crystal & symmetry & system & method & remark & result & experiment \\
\hline
rhombohedral KLaTe₂ & R-3m & - & HSEsol & - & calculated energy gap 2.13 eV & - \\
tetragonal K₂Zn₆O₇ & P4₂/mnm & - & DFT-r2SCAN & - & atomic volume 13.0 A^3/atom & K2Zn6O7 (P42nm): volume = 13.20 Å³/atom (diffraction) \\
Cu2ZnSiSe2S2 & P1 & (100) surface & DFT-r2SCAN & - & surface energy per unit area 0.45 J/m^2 & - \\
Hf2ZrPb & Cmcm & - & DFT-r2SCAN & - & crystal density 11.63 g/cm³; energy relative to competing phases -22 meV atom⁻¹; cohesive energy 5.52 eV per atom; electronic DOS g(E_F) 0.50 per eV per atom & - \\
monoclinic Sn₃GeO₅ & P2₁ & - & r2SCANh & - & calculated energy gap 2.40 eV & - \\
tetragonal Sc₂Zn & I4/mmm & - & vdW-DF3-opt2 & - & crystal density 4.23 g/cm³; energy relative to competing phases 55 meV atom⁻¹; electronic DOS g(E_F) 1.57 per eV per atom & - \\
zircon-type ScAsO4 & I41/amd & - & r2SCAN+rVV10 & - & bulk modulus B_0 168 GPa & - \\
CaCu3Fe2Sb2O12 & Pn-3 & - & r2SCAN+U+rVV10 & - & atomic volume 10.5 A^3/atom & - \\
hexagonal Ba₃Al₂Ge₃ & P-62m & spin-orbit: if heavy & isotropic Eliashberg theory in r2SCAN & - & r2SCAN-based isotropic Migdal–Eliashberg critical temperature corrected for spin-orbit interaction where applicable 0.1 K & - \\
orthorhombic aluminium tetraoxycarbide & Cmc2₁ & - & G0W0@r2SCAN & - & offset of the lowest direct bandgap above the fundamental bandgap in one-shot GW before excitonic corrections 0.16 eV & - \\
Cu3HfTe4 & P-43m & - & r2SCAN+rVV10 & - & E_f -0.38 eV per atom & - \\
rhombohedral ScAs₃S₆ & R-3 & (10-10) surface plane & r2SCAN+rVV10 & perhaps lowered by a distortion & surface energy per unit area 0.18 J/m^2 & - \\
ZrO2 & P21/m & - & Boltzmann equation in r2SCAN & - & relative coherence contribution to the lattice thermal conductivity at 300 K (BTE, r2SCAN) 2.00 %; κ_ph anisotropy ratio (max/min, 300 K, r2SCAN-BTE) 1.25; 300 K lattice thermal conductivity (LTC) in the lowest-κ direction from r2SCAN Boltzmann transport calculations 11.93 W/m-K; mean ratio of phonon line width to phonon frequency at 300 K (DFT-BTE, r2SCAN) 1.81 %; average κ_L (r2SCAN, 300 K) 13.54 W/m-K & ZrO2 (phase not stated): thermal conductivity = 2 W/(m K) (ceramic, stabilised) \\
Mg2GaSbN4 & Pmn21 & - & DFT-r2SCAN & - & κ_L along a at 300 K (BTE, r2SCAN) 76.09 W/m-K; lattice contribution to the thermal conductivity along b at 300 K (Boltzmann transport, r2SCAN meta-GGA) 48.28 W/m-K; κ_L along c at 300 K (r2SCAN-BTE) 62.18 W/m-K; phonon mean free path at 50% cumulative lattice thermal conductivity at 300 K (BTE, r2SCAN) 333.8 nm; lattice contribution to the thermal conductivity at 300 K (directional average, single isotope per element, r2SCAN + BTE) 65.31 W/m-K; proportion of heat-carrying phonon scattering due to four-phonon interactions in an r2SCAN BTE calculation at 300 K 2.6 % & - \\
monoclinic Bi₃ScS₆ & P2₁/m & - & r2SCAN+rVV10 & - & crystal density 6.23 g/cm³; energy relative to competing phases 41 meV atom⁻¹; cohesive energy 3.88 eV per atom & - \\
CoP2O6 & C2/c & - & PBEsol+DMFT at 600 K with no U on the anions, paramagnetic, at long wavelengths & - & DMFT refractive index n in the long-wavelength limit 1.70 & - \\
orthorhombic strontium tin oxide & Pnma & - & an optimally tuned hybrid (PBE-based, with a spin-orbit correction) & - & calculated band gap indirectness (E_dir − E_g) from the optimally tuned hybrid 0.04 eV & - \\
inverse spinel NiFe2O4 & Imma & - & Boltzmann equation in r2SCAN+U & - & wave-like tunneling fraction of the lattice thermal conductivity at 300 K from the Boltzmann transport equation with r2SCAN+U 1.59 %; mean relative phonon linewidth at 300 K (BTE, r2SCAN+U) 1.15 % & - \\
DyTiSbO6 & P312 & - & DFT-r2SCAN & 4f moments left out & total magnetic moment per atom 0.00 μ_B/atom & - \\
monoclinic NaTl₅Pb₅ & Cm & - & DFT-r2SCAN & - & atomic volume 30.2 A^3/atom & - \\
hexagonal ZrNiIn & P-62c & - & DFT-r2SCAN & - & crystal density 8.30 g/cm³; energy relative to competing phases 9 meV atom⁻¹; cohesive energy 4.72 eV per atom; electronic DOS g(E_F) 0.40 per eV per atom & - \\
monoclinic NiAuSb₄ & P2₁/c & - & DFT-r2SCAN & - & E_f -0.12 eV per atom & - \\
orthorhombic CdIn₂GeN₄ & Pmn2₁ & (210) surface plane & DFT-r2SCAN & - & surface energy per unit area 1.53 J/m^2 & - \\
ullmannite-type BiIrSe & - & start: r²SCAN & GW (G0W0@r2SCAN) & - & calculated energy gap 1.13 eV & - \\
orthorhombic ScInSe₃ & Cmc2₁ & - & HSE06+D3 & - & atomic volume 25.3 A^3/atom & - \\
orthorhombic ScMoB₄ & Immm & - & DFT-r2SCAN & - & ρ(300 K) for 8 nm × 8 nm wire (r2SCAN, SOC-corrected where applicable) 23.1 uOhm cm; Drude relaxation time at 300 K (r2SCAN, with any spin-orbit correction) 10.1 fs; phonon contribution to the resistivity at 77 K from Ziman's formula with the r2SCAN functional and any spin-orbit coupling (SOC) correction 1.41 uOhm cm; r²SCAN intraband plasma frequency with spin-orbit coupling correction, if any 5.63 eV; phonon-limited TCR at 300 K (r2SCAN, including any SOC correction) 0.439 % per K; resistivity anisotropy ρ_max/ρ_min (r2SCAN, with any spin-orbit correction) 2.10 & - \\
orthorhombic tellurium(IV) oxide & P2₁2₁2₁ & - & r2SCAN with independent particles and HSE06's gap & - & Abbe value 19.7; spread in the absorption edge across light polarizations 0.02 eV; ion-clamped dielectric constant within the independent-particle approximation (IPA) 4.99; theoretical maximum solar cell efficiency for a film 500 nm thick 0.0 %; optical absorption coefficient α at 589 nm 0.00 per μm & TeO2 (alpha, tetragonal paratellurite, P41212): electronic permittivity = 5.38 (single crystal, along c, 300 K, FT-IR reflectance) \\
tetragonal BeCdSi₂As₄ & I-4 & - & AMSET without the carriers' screening of phonons (r2SCAN's bands fitted to HSE06's, with spin-orbit coupling) & - & electron mobility at 600 K (AMSET) 158 cm²/(V s); (S²σ)_max (n-type, T = 600 K, AMSET) 65.0 μW/(cm K²); S (AMSET, n_e = 10¹⁹ cm⁻³, T = 600 K) -419 μV/K; peak dimensionless figure of merit for electron carriers at 600 K with an assumed phonon thermal conductivity κ_ph 1.85; electron mobility μ_e at 600 K along the second-highest-mobility axis (AMSET) 147 cm²/(V s); inverse electron lifetime due to polar phonons in the impurity-free crystal at 600 K 23.6 per ps & - \\
kyawthuite (bismuth antimonate) & - & - & QSGW with the vertex & - & vertex-corrected QSGW band gap 5.18 eV; minimum direct band gap from QSGW with vertex corrections 5.51 eV & - \\
MgAgAs-type hafnium nickel stannide & - & - & DFT-HSE06 & - & calculated energy gap 0.46 eV & band gap = 0.22 eV (half-Heusler, approximate, undoped) \\
C49 TiSi2 & Cmcm & - & linear response in r2SCAN & - & electron-phonon coupling parameter λ_el-ph 0.21 & - \\
rhombohedral Ge₂Te₃ & R-3m & - & vdW-DF3-opt2 & - & atomic volume 27.1 A^3/atom & - \\